Computed values

crystal	space group	system	functional	remark	result	experiment
hexagonal CaBPF10	P-62m	-	DFT-PBE	doubtful	direction-averaged hole mass m_h (harmonic mean) 4.015 m₀	-
rhombohedral NiPt	R-3m	-	DFT (LDA)	-	mean density of states in a window of roughly ±0.2 eV centred on E_F 1.681 states/eV per atom; average band velocity magnitude at E_F 3.064 10⁵ m/s; spin polarisation in the vicinity of the Fermi level -60.70 %; largest on-site spin moment 0.751 Bohr magnetons	Ni0.5Pt0.5 (alloy, Fm-3m): ordered moment = 0.28 μB (for Ni, magnetic diffuse neutron scattering)
V3Pd2O9	Cc	-	PBE+U	-	largest on-site spin moment 1.020 Bohr magnetons	-
MoCo2	Fd-3m	-	DFT (r2SCAN)	-	magnetization M 1.36 μ_B/atom	-
trigonal GaAlN2	P3m1	-1% uniaxial strain along [0001]	PBE+D3(BJ)	-	electron effective mass 0.25 m₀	-
half-Heusler LuNiSb	F-43m	+3.6% biaxial strain in the (111) plane, other dimensions held	PBE0	-	calculated minimum direct band gap 1.857 eV	-
tetragonal Sc2InN3	P4/mmm	-	DFT-PBEsol	-	bulk elastic modulus 200 GPa	-
orthorhombic Fe7Pt8Ni	Cmmm	-3% biaxial strain in the (001) plane	DFT-PBEsol	-	magnetization M 1.44 μ_B/atom	-
tetragonal La2CoO4	I4/mmm	+2.4% biaxial strain in the (001) plane, other dimensions held	DFT-PBEsol	-	mean density of states in a window of roughly ±0.2 eV centred on E_F 0.455 states/eV per atom; spin polarisation in the vicinity of the Fermi level -59.72 %; largest on-site spin moment 1.527 Bohr magnetons; ΔE vs. the undeformed cell 15.30 meV per atom; mean in-plane stress σ_∥ (positive = tensile) 7.590 GPa	unstrained La2CoO4 (Cmce): ordered moment = 2.9 μB (for Co)
trigonal Ge2Sb2Te5	-	+2% uniaxial strain along [11-20], other dimensions held	HSE06@PBE	-	calculated minimum direct band gap 0.541 eV	unstrained Ge2Sb2Te5 (hexagonal, P-3m1): optical gap = 0.5 eV
GaTe	-	free-standing 2D crystal, +6% uniaxial strain in its plane, at right angles to a shortest lattice vector	WC	-	VBM depth below vacuum 5.22 eV	-
Hf3SnSSe7	-	sheet	DFT-PBEsol	-	nearest-neighbor distance averaged over all atoms 2.623 Å; out-of-plane distance between the outermost atoms 3.392 Å; a-axis length 3.715 Å; b lattice parameter 12.97 Å; mean distance d_avg of the 6 nearest atoms from the Sn site 2.688 Å	-
cubic TiMoCo4	F-43m	-	DFT (LDA)	-	mean density of states in a window of roughly ±0.2 eV centred on E_F 1.740 states/eV per atom	-
rock-salt PbSe	Fm-3m	-	HSE03	-	calculated minimum direct band gap 0.586 eV	smallest direct gap = 0.29 eV (rocksalt, 300 K)
Hf3ZrO8	P2/m	-	DFT-PBEsol	-	electron effective mass 0.88 m₀	-
orthorhombic GeO2	Pccn	-	DFT-PBE	-	electron effective mass 0.40 m₀	-
IrCu5	R-3m	at 6 GPa	DFT-PBEsol	-	average volume per atom 12.5 A^3/atom	-
tetragonal MgHgZn2Te4	P-4m2	-0.75% uniaxial strain along [100]	DFT (r2SCAN)	-	direction-averaged hole mass m_h (harmonic mean) 0.241 m₀; ΔE vs. the undeformed cell 0.289 meV per atom; uniaxial stress σ (positive in tension) -0.391 GPa	-
tetragonal ZrTiCu2	P4mm	+1% biaxial strain in the (001) plane	DFT-PBEsol	doubtful	mean density of states in a window of roughly ±0.4 eV centred on E_F 1.115 states/eV per atom; largest on-site spin moment 0.710 Bohr magnetons; ΔE vs. the undeformed cell 0.479 meV per atom	-
tetragonal InBP2	P-4m2	+4.5% biaxial strain in the (001) plane	DFT (r2SCAN)	-	average volume per atom 18.9 A^3/atom	-
orthorhombic SrTiPt2Ga2	Imm2	-	DFT-PBE	-	formation energy from the elements -0.64 eV atom⁻¹	-
triclinic ErFeIn3Al	P-1	-	DFT-PBE	-	a-axis length 4.397 Å; b lattice parameter 7.161 Å; length of lattice vector c 8.468 Å	-
tetragonal Sn5Se4Te	I-4m2	-	DFT-PBEsol	-	formation energy from the elements -0.21 eV atom⁻¹	-
rhombohedral TiWCN	R3m	-	r²SCAN+SOC	-	mean density of states in a window of roughly ±0.2 eV centred on E_F 0.319 states/eV per atom; average band velocity magnitude at E_F 6.258 10⁵ m/s	-
trigonal In9Al2GaTe3Se9	P31m	+2% biaxial strain in the (0001) plane	PBE+D3(BJ)	-	ΔE vs. the undeformed cell 5.560 meV per atom; mean in-plane stress σ_∥ (positive = tensile) 1.438 GPa	-
orthorhombic Cu5AuSn2	Amm2	-	DFT (r2SCAN)	-	average volume per atom 15.1 A^3/atom	-
trigonal InAlSb2	P3m1	-	PET-OMAD-S (machine-learned potential)	-	average volume per atom 31.8 A^3/atom	-
CSi7	R3m	-	DFT-PBEsol	-	mean density of states in a window of roughly ±0.2 eV centred on E_F 0.090 states/eV per atom	-
cubic MgMnO3	Pm-3m	-	DFT (r2SCAN)	-	magnetization M 0.60 μ_B/atom	-
B2 FeCo	Pm-3m	-	DFT-PBE	-	average volume per atom 11.5 A^3/atom	volume = 11.66 Å³/atom (diffraction)
WNbCN	I-4m2	on the lattice of WCrCN	AM05	-	mean density of states in a window of roughly ±0.2 eV centred on E_F 0.430 states/eV per atom	-
rhombohedral Co3Pd	R-3m	-	DFT (LDA)	-	mean density of states in a window of roughly ±0.2 eV centred on E_F 1.145 states/eV per atom; average band velocity magnitude at E_F 2.929 10⁵ m/s; spin polarisation in the vicinity of the Fermi level -69.43 %; largest on-site spin moment 1.689 Bohr magnetons	-